Computed values

* divanadium hydride (I4<sub>1</sub>/amd), neutral interstitial N atom, 24-atom supercell, H-rich conditions: vdW-DF-cx (remark: doubtful: it includes the strain energy of another functional's geometry) formation energy E<sub>f</sub> -3.41 eV
* face-centered cubic palladium, neutral Pd vacancy, 27-atom host supercell, chemical potentials taken from the elemental phases: PET-OMat-S (machine-learned potential) formation energy E<sub>f</sub> 1.15 eV; vs expt.: Pd (Fm-3m): vacancy formation energy = 1.85 eV (by positron annihilation)